Calculated properties

We ran PET-OMAD-S (machine-learned potential) on HfSiSe in P4/nmm and found that its V/N is 18 Å³ per atom. When it is measured, the volume is 18.27 Å³/atom (diffraction).
We ran r2SCAN on Ru4Ni in I4/m and found that its D(E) averaged from about 0.2 eV below to about 0.2 eV above EF is 0.935 states/eV per atom.
We ran r2SCAN on K2ZnGeSe4 in No. 125 and found that its effective mass of electrons is 0.55 mₑ.
We ran PET-OMat-S (machine-learned potential) on Hf8Ru3Ni in No. 123 and found that its stiffness matrix element C44 is 55.87 GPa, its ν_VRH is 0.314, its aggregate compressional wave velocity VP is 4.087 km/s, its aggregate shear-wave velocity VS is 2.126 km/s and its elastic Debye temperature θD is 268.1 K.